First-principles data

Mn5Si3-type Zr₅Si₃ / MS2 / V/N: 19.1 Å^3/atom [measured: volume = 18.71 Å³/atom (diffraction)]
tetragonal Cu3 Sb1 Se4 [I4̄2m] / optB86b-vdW / V/N: 22.9 Å^3/atom [measured: volume = 22.59 Å³/atom (diffraction)]
cubic Ni1 Sc1 [Pm3̄m] / revPBE / V/N: 16.3 Å^3/atom [measured: volume = 15.94 Å³/atom (diffraction)]
orthorhombic Cd1 Cs2 Ge3 Se8 [P2₁2₁2₁] / rVV10 / V/N: 31.7 Å^3/atom [measured: volume = 31.10 Å³/atom (293 K, diffraction)]
HfPtSn [F-43m] / PET-MAD (a learned potential that was trained on r²SCAN), at its own relaxed structure and not DFT's / V/N: 21.2 Å^3/atom [measured: volume = 20.94 Å³/atom (diffraction)]
gamma-germanium nitride [Fd3̄m] / r²SCAN-L / V/N: 10.0 Å^3/atom
anatase titanium dioxide [I4₁/amd] / DFT-PBE / V/N: 11.7 Å^3/atom [measured: volume = 11.35 Å³/atom (298 K, diffraction)]
zinc-blende boron phosphide [F4̄3m] / PET-MAD (a learned potential that was trained on r²SCAN), at its own relaxed structure and not DFT's / V/N: 11.7 Å^3/atom [measured: volume = 11.77 Å³/atom (diffraction)]
orthorhombic yttrium orthoferrite / rVV10 / V/N: 11.5 Å^3/atom [measured: volume = 11.19 Å³/atom (diffraction)]
C15 LuRh₂ [Fd3̄m] / r²SCAN+rVV10 / V/N: 16.8 Å^3/atom [measured: volume = 16.99 Å³/atom (diffraction)]
HfRh [Pm-3m] / r²SCAN+rVV10 / V/N: 17.0 Å^3/atom [measured: volume = 16.80 Å³/atom (diffraction)]
SbSeI [Pnma] / DFT-PBE / V/N: 36.0 Å^3/atom [measured: volume = 31.15 Å³/atom (diffraction)]
orthorhombic barium sulfate (BaSO₄) [Pnma] / PBE+D3 / V/N: 14.6 Å^3/atom [measured: volume = 14.45 Å³/atom (diffraction)]
spinel tin nitride [Fd3̄m] / DFT (r2SCAN) / V/N: 13.2 Å^3/atom
monoclinic erbium chloride (ErCl₃) [C2/m] / BLYP (remark: it relaxed far from the starting structure) / V/N: 59.2 Å^3/atom
LiCaAlF6 [P-31c] / revPBE+D3 / V/N: 12.0 Å^3/atom [measured: volume = 11.63 Å³/atom (diffraction)]
Th2S3 [Pnma] / SCAN / V/N: 23.3 Å^3/atom [measured: volume = 23.61 Å³/atom (diffraction)]
pyrochlore Y2Ti2O7 [Fd-3m] / B3LYP / V/N: 11.9 Å^3/atom [measured: volume = 11.70 Å³/atom (293 K, diffraction)]
orthorhombic iron ditelluride / RPBE / V/N: 21.9 Å^3/atom [measured: volume = 21.44 Å³/atom (diffraction)]
orthorhombic chromium hexacarbonyl (CrC₆O₆) [Pnma] / DFT (r2SCAN) / V/N: 15.5 Å^3/atom [measured: volume = 14.88 Å³/atom (11 K, diffraction)]
rutile GeO2 [P42/mnm] / r²SCAN, at 300 K with vibrations / V/N: 9.4 Å^3/atom [measured: volume = 9.23 Å³/atom (diffraction)]
monoclinic lead sesquioxide (Pb₂O₃) [P2₁/c] / AM05 / V/N: 15.7 Å^3/atom [measured: volume = 15.28 Å³/atom (diffraction)]
CoPS3 [C2/m] / r²SCAN0 / V/N: 20.4 Å^3/atom
defect stannite HgIn₂Te₄ / hybrid DFT (HSE06) / V/N: 35.9 Å^3/atom [measured: HgIn2Te4 (I-4): volume = 33.81 Å³/atom (diffraction)]
FeSi-type osmium monosilicide / r²SCAN+D4 / V/N: 13.3 Å^3/atom [measured: volume = 13.22 Å³/atom (diffraction)]
NaB3O5 [P21/c] / PBE0 / V/N: 11.3 Å^3/atom [measured: volume = 11.12 Å³/atom (diffraction)]
zinc-blende gallium arsenide [F4̄3m] / BEEF-vdW / V/N: 24.2 Å^3/atom [measured: volume = 22.59 Å³/atom (diffraction)]
orthorhombic K2 Pd1 Se10 [Pbam] / DFT-PBEsol / V/N: 28.2 Å^3/atom
orthorhombic dicalcium germanide / rVV10 / V/N: 28.0 Å^3/atom [measured: Ca2Ge (P63mc): volume = 31.39 Å³/atom (diffraction)]
hexagonal Sc5 Si3 [P6₃/mcm] / DFT (r2SCAN) / V/N: 19.6 Å^3/atom
cubic Laves phase LaIr₂ / BLYP / V/N: 20.4 Å^3/atom [measured: volume = 18.92 Å³/atom (diffraction)]
post-perovskite calcium iridate / PBE+D3 / V/N: 11.3 Å^3/atom [measured: volume = 11.34 Å³/atom (298 K, diffraction)]